Simulation summary

Q: What does WC give for PbHfSr$_2$O$_6$ [I4/m, no. 87]?
A: The volume is 14.2 Å³ per atom.

Q: What does GGA-PBE give for Zr$_2$HfO$_6$ [I4/mmm, no. 139] (at a pressure of 6 GPa)?
A: The volume is 10.8 Å³ per atom.

Task: estimate the GGA-PBEsol result for TiNi (nitinol) [P4/nmm, no. 129] (+3% equibiaxial strain in (001)).
Answer: volume 13.6 Å³ per atom
As measured, unstrained TiNi (P21/m) has a volume of 13.69 Å³/atom (diffraction).

Task: estimate the SevenNet-0 (machine-learned potential) result for SnTiCa$_2$O$_6$ [I4/m, no. 87].
Answer: volume 12.2 Å³ per atom

Task: estimate the GGA-PBE result for Ni$_5$Pt [P2/m, no. 10].
Answer: volume 11.9 Å³ per atom

Task: estimate the PET-OMat-S (machine-learned potential) result for SnCdO$_2$ [P4/nmm, no. 129] (at a pressure of 1.5 GPa).
Answer: volume 20.1 Å³ per atom

Q: What does rVV10 give for Ga$_2$NP [P-3m1, no. 164]?
A: The volume is 18.2 Å³ per atom.

Q: What does LDA give for V$_3$Ti$_4$N$_7$ [C2/m, no. 12] (+2% axial strain in the [100] direction)?
A: The volume is 8.8 Å³ per atom.

Q: What does PBE+D3(BJ) give for ordered W$_{0.75}$Mo$_{0.25}$Se$_2$ [Imm2, no. 44] (-1% equibiaxial strain in (001))?
A: The volume is 19.5 Å³ per atom.

Q: What does GGA-PBEsol give for Hf$_2$InLiO$_6$ [Pmm2, no. 25]?
A: The volume is 14.0 Å³ per atom.

Q: What does r²SCAN give for Pd$_2$Pt [I4/mmm, no. 139]?
A: The volume is 15.0 Å³ per atom.

Task: estimate the LDA result for Ti$_4$CN [I-4m2, no. 119] (+1% axial strain in the [100] direction).
Answer: volume 12.4 Å³ per atom

Task: estimate the SevenNet-l3i5 (machine-learned potential) result for NbN [Fm-3m].
Answer: volume 11.0 Å³ per atom
Experiment gives NbN (Fm-3m) a volume of 10.57 Å³/atom (diffraction).

Task: estimate the PET-OMat-S (machine-learned potential) result for VTiO4 [Cmmm].
Answer: volume 10.5 Å³ per atom

Q: What does r2SCAN+D3(BJ) give for wurtzite gallium arsenide [P6$_3$mc, no. 186]?
A: The volume is 22.6 Å³ per atom.
In the lab, GaAs (F-43m) shows a volume of 22.59 Å³/atom (diffraction).

Q: What does PBE+U give for RbFeSi3O8 [C2]?
A: The volume is 15.8 Å³ per atom.